Computed values

Crystal, Symmetry, Method, Lattice constant a [Å], observed
γ-copper(I) bromide, -, MS2, 5.642, "a = 5.69 Å (zinc blende, 300 K, X-ray diffraction)"
rock-salt titanium carbide, Fm-3m, BEEF-vdW, 4.333, a = 4.327 Å